compound & space group & method & mean atomic volume [Å^3/atom] & experimental value \\
\hline
HfO$_{4}$Sn & No. 11 & GGA-PBE & 12.0 & - \\
tetragonal sodium niobate & No. 127 & GGA-PBE & 12.1 & NaNbO3 (Pbcm): volume 11.88 Å³/atom (diffraction) \\
YRe2SiC & Cmcm & MACE-MPA-0 (machine-learned potential) & 15.7 & - \\
Au$_{3}$Pt & No. 12 & GGA-PBEsol & 16.4 & - \\
Li5CdAg6Sn4 & Fmm2 & PET-MAD-S 1.6 (machine-learned potential) & 18.6 & - \\
ordered KTa$_{0.5}$Nb$_{0.5}$O$_{3}$ & No. 160 & MACE-MPA-0 (machine-learned potential) & 13.4 & - \\
NiPtSn$_{2}$Zr$_{2}$ & No. 160 & GGA-PBE & 20.7 & - \\
Sr2Pb3 & P4/mbm & MACE-MPA-0 (machine-learned potential) & 35.7 & volume 34.18 Å³/atom (293 K, diffraction) \\